Simulation summary

According to PET-OMat-S (machine-learned potential), RuRhAl (I4mm, no. 107) has a volume of 14 Å³ per atom.
At the PBE+D3(BJ) level, BiSbTe3 (R-3m, no. 166) (+3% axial strain in the [1-100] direction) shows a lattice constant a of 4.420 Å, a lattice constant c of 59.33 Å, a density of 7.216 g/cm³, a mean distance to the nearest neighbour of 3.075 Å, a shortest distance from Sb to its first shell of neighbours of 3.020 Å and a longest distance from Sb to its first shell of neighbours of 3.178 Å.
At the DFT-LDA level, ZnGeAs2 (P-4m2, no. 115) shows an energy relative to the I-42d structure of 21.79 meV/atom.
At the DFT-LDA level, rutile SnO2 (+0.75% (110) biaxial strain) (remark: without LO-TO splitting) shows a top optical phonon of 732 cm⁻¹. Measurements on unstrained SnO2 (rutile, P42/mnm) find a highest zone-centre phonon of 779.5 cm⁻¹ (powder, 80 K, Raman spectroscopy).